## ordered Hg0.25Zn0.75S (space group Pm), v_S[0] defect (site 3 of 8), supercell of 32 atoms
HSE results
calculated width of the largest electronic gap close to E_F: 2.102 eV
calculated gap between the highest occupied and lowest unoccupied levels: 2.102 eV

## beta-Cr2N, Cu_Cr defect, on 1 of 18 sublattice sites
AM05 results
density of states N(E) averaged over approximately E_F ± 0.4 eV: 1.021 states/eV per atom

## TeSe2 (space group C2/m), two-dimensional (2D) nanosheet, layer number N = 1
LDA results
calculated minimum direct energy gap: 1.721 eV

## MgCd4S2Te3 (space group R3m)
HSE results
calculated E_g: 1.0 eV

## NiYMg2 (space group Cmcm), (110) face, 11.1 Å slab
r²SCAN results
electron work function: 3.5 eV

## Ni2CaP2O8 (space group R-3), Sr_Ca defect, on 1 of 4 sublattice sites
r2SCAN+rVV10 results
total spin magnetic moment of the cell: 0.000 μ_B
largest local spin magnetic moment μ_spin: 1.697 μ_B

## ordered PbS0.5Se0.5 (space group Fmmm), (010) face, 15.0 Å slab
HSE results
calculated minimum direct energy gap: 1.306 eV
experimental value: bulk PbS0.5Se0.5 (alloy, Fm-3m): band gap = 0.33 eV (300 K)

## Nb4VGa3 (space group I4/mcm), (100) surface, 10.1 Å film
r²SCAN results
electron work function: 4.1 eV